Calculated properties

At the LDA level, the (110) L10 FeNi surface (7.0 Å thick layer) shows a DOS near EF (about ±0.2 eV) of 1.103 states/eV per atom, a spin polarization near the Fermi level of -64.44 % and a largest on-site spin moment of 2.885 Bohr magnetons.
At the rev-vdW-DF2 level, the (110) surface of Ba2Ca3Ag2 (space group C2/m) (8.4 Å film) shows a DOS near EF (about ±0.2 eV) of 0.905 states/eV per atom.
According to PBEsol, CuGe2As3 (space group Imm2) has a DOS near EF (about ±0.2 eV) of 0.117 states/eV per atom, a Hill shear modulus of 36.60 GPa, a Young's modulus (Voigt–Reuss–Hill average) of 93.87 GPa, a νH of 0.282, a vL (polycrystal) of 4.690 km s⁻¹ and a transverse elastic wave velocity in the polycrystal of 2.582 km s⁻¹.
According to r2SCAN, the (100) YNiCuSi2 surface (space group I-4m2) (9.8 Å thick layer) has a DOS near EF (about ±0.2 eV) of 0.552 states/eV per atom.
When Fe3Ge (Pm-3m) is measured, the ordered moment is 2.2 μB (for Fe, magnetization and Mossbauer spectroscopy). According to PBEsol, Fe3Ge (space group Fm-3m) has a DOS near EF (about ±0.2 eV) of 0.775 states/eV per atom, an average Fermi velocity of 2.732 10⁵ m/s, a spin polarization near the Fermi level of -18.26 % and a largest on-site spin moment of 2.527 Bohr magnetons.
At the HSE06 level, the (100) surface of SrRhGe3 (space group I4mm) (4.4 Å film) shows a DOS near EF (about ±0.2 eV) of 0.487 states/eV per atom.
According to r2SCAN, the (110) surface of VNi2Ga (space group Fm-3m) (8.1 Å film) has a DOS near EF (about ±0.2 eV) of 0.898 states/eV per atom.
According to optB86b-vdW, the (110) AgAl3 surface (space group P4/nmm) (6.1 Å thick layer) has a DOS near EF (about ±0.2 eV) of 0.444 states/eV per atom.
At the HSE03 level, the (100) RuWO5 surface (space group Pmma) (7.7 Å thick layer) shows a DOS near EF (about ±0.2 eV) of 0.303 states/eV per atom.
At the r2SCAN level, the (001) RhNi5Cu6 surface (space group P2/m) (12.3 Å thick layer) shows a DOS near EF (about ±0.2 eV) of 1.069 states/eV per atom, a spin polarization near the Fermi level of -62.47 % and a largest on-site spin moment of 0.831 Bohr magnetons.
At the r2SCAN level, the (101) CsRu2As2 surface (space group I4/mmm) (7.7 Å thick layer) shows a DOS near EF (about ±0.2 eV) of 0.695 states/eV per atom.
According to PBEsol, the (101) ordered Hf2Sn0.5Ge0.5 surface (space group P4/mcc) (4.2 Å thick layer) has a DOS near EF (about ±0.2 eV) of 1.255 states/eV per atom.
At the r2SCAN level, the (100) surface of LaFeCN (space group P4/nmm) (7.2 Å film) shows a DOS near EF (about ±0.2 eV) of 0.497 states/eV per atom.
At the HSEsol level, AuIn2Sn2Sb (space group R-3m) shows a DOS near EF (about ±0.2 eV) of 0.356 states/eV per atom.
At the r2SCAN level, the (100) AgSn5Sb4 surface (space group I4/mmm) (12.0 Å thick layer) shows a DOS near EF (about ±0.2 eV) of 0.372 states/eV per atom.
According to r2SCAN, VCo4Al5 (space group P4/mmm) has a DOS near EF (about ±0.2 eV) of 0.414 states/eV per atom.
According to PBEsol, a film, in (110) orientation, of Ir4Rh4Ni (~11 Å thick, indexed on the ordered crystal's axes) has a DOS near EF (about ±0.2 eV) of 1.292 states/eV per atom.
According to HSEsol, the (110) surface of Ti4CoZn3 (space group P4/mmm) (10.7 Å film) has a DOS near EF (about ±0.2 eV) of 0.334 states/eV per atom, a spin polarization near the Fermi level of 3.58 % and a largest on-site spin moment of 1.819 Bohr magnetons.
At the r2SCAN level, the (10-10) surface of LaScNiP2 (space group P63mc) (6.9 Å film) shows a DOS near EF (about ±0.2 eV) of 0.547 states/eV per atom.
At the r2SCAN+SOC level, the (010) VAu surface (space group P2_1/m) (6.9 Å thick layer) shows a DOS near EF (about ±0.2 eV) of 0.753 states/eV per atom.
According to PBEsol, a film, in (110) orientation, of Sc3RuAg2 (thickness ≈ 9 Å, indices referred to the ordered cell, Mg substituted for the outermost Ag) has a DOS near EF (about ±0.2 eV) of 1.049 states/eV per atom.
At the HSE06 level, the (100) VW surface (space group Cmmm) (4.6 Å thick layer) shows a DOS near EF (about ±0.2 eV) of 1.250 states/eV per atom.
At the PBEsol level, the (110) surface of HfZrCoNi (space group Amm2) (7.6 Å film) shows a DOS near EF (about ±0.2 eV) of 0.890 states/eV per atom.
According to HSE06, the (10-10) YGa3Al2 surface (space group P-3m1) (15.7 Å thick layer) has a DOS near EF (about ±0.2 eV) of 0.271 states/eV per atom.
At the HSE12s level, Rh2ZnGe (space group Fm-3m) shows a DOS near EF (about ±0.2 eV) of 0.298 states/eV per atom and an average Fermi velocity of 5.661 10⁵ m/s.
According to r2SCAN, the (010) Ti5TaN6 surface (space group C2/m) (13.5 Å thick layer) has a DOS near EF (about ±0.2 eV) of 0.415 states/eV per atom.
According to HISS, the (100) ordered Mn2Ga0.5Al0.5 surface (space group Cmmm) (5.8 Å thick layer) has a DOS near EF (about ±0.2 eV) of 0.282 states/eV per atom and a largest on-site spin moment of 4.040 Bohr magnetons.
At the rev-vdW-DF2 level, Pd2ZnIn2 (space group P4/mbm) shows a DOS near EF (about ±0.2 eV) of 0.253 states/eV per atom.
According to r2SCAN+SOC, the (100) YAu2Ga2 surface (space group P4/nmm) (10.6 Å thick layer) has a DOS near EF (about ±0.2 eV) of 0.477 states/eV per atom.
At the HSE06 level, the (100) BiTeS2O surface (space group P4/nmm) (11.8 Å thick layer) shows a DOS near EF (about ±0.2 eV) of 0.233 states/eV per atom.
According to WC, Ti2V2Mn (space group I4/mmm) has a DOS near EF (about ±0.2 eV) of 1.202 states/eV per atom.
According to vdW-DF3-opt2, the (100) AgCu9 surface (space group C2/m) (16.2 Å thick layer) has a DOS near EF (about ±0.2 eV) of 0.264 states/eV per atom.